ZrTiGeSi₃ in C2, #5 / r2SCAN / ρ(300 K): 15 μΩ·cm
CsRbCa₂Sb₂ in P4mm, #99 / WC (remark: doubtful) / directionally averaged hole effective mass (harmonic mean): 2.775 m_e
Mg2CdSe2Te in Cmc21, -3% uniaxial strain along [100], other dimensions held / r²SCAN+D3(BJ) / calculated band gap: 2.5 eV
Zn3GeAl in P63mc / PBEsol (remark: doubtful: the k-mesh, or the interpolation on it, may be too coarse) / average DOS within approximately ±0.2 eV of the Fermi level: 0.288 states/eV per atom
ScSnTe in P4/nmm, #129, at 2 GPa / PBEsol / average DOS within approximately ±0.2 eV of the Fermi level: 0.490 states/eV per atom
W5AlN6 in P3m1 / PBEsol / elastic stiffness c33: 651.8 GPa / elastic stiffness c44: 60.57 GPa / Poisson's ratio (Voigt–Reuss–Hill average): 0.377 / longitudinal acoustic velocity (polycrystalline average): 5.663 km s⁻¹ / polycrystalline shear wave velocity: 2.515 km s⁻¹ / Debye temperature ΘD from the average sound velocity: 375.6 K
3R-GaSe, +4.5% shear strain between [11-20] and [1-100] / LDA / frequency of the lowest Γ-point optical mode (negative values denote imaginary frequencies): 55.60 cm^-1
AuAg3In2 in Pm / PBEsol (remark: without LO-TO splitting) / maximum zone-center phonon frequency (no LO-TO splitting): 157 cm^-1
BaSr₅Zr₆O₁₈ in P-6m2, #187 / PBEsol / directionally averaged hole effective mass (harmonic mean): 1.762 m_e / Γ-point frequency of the computational cell's topmost phonon branch: 865.0 cm^-1
Hf3TaNi2 in Fmm2 / r²SCAN+rVV10 / ΔHf: -0.3 eV per atom
SrTiO₃ in Imma, #74 / r2SCAN / volume per atom: 12 Å3/atom [measured: SrTiO3 (Pm-3m): volume = 11.91 Å³/atom (diffraction)]
K₃BAsP in Cc, #9 / MACE-MPA-0 (machine-learned potential) / volume per atom: 30 Å3/atom
Sr₂Ca₂SbBiO in I4mm, #107 / MS-PBEl / volume per atom: 29 Å3/atom
Pd₄SnBi in F-43m, #216 / WC / volume per atom: 18 Å3/atom
ordered YP₀.₇₅Sb₀.₂₅ in Cmmm, #65, on the lattice of Y4As3Sb / r2SCAN (remark: without LO-TO splitting) / maximum zone-center phonon frequency (no LO-TO splitting): 276 cm^-1
In₃B₂P₂Sb₃ in R3m, #160 / optB88-vdW / average DOS within approximately ±0.2 eV of the Fermi level: 0.197 states/eV per atom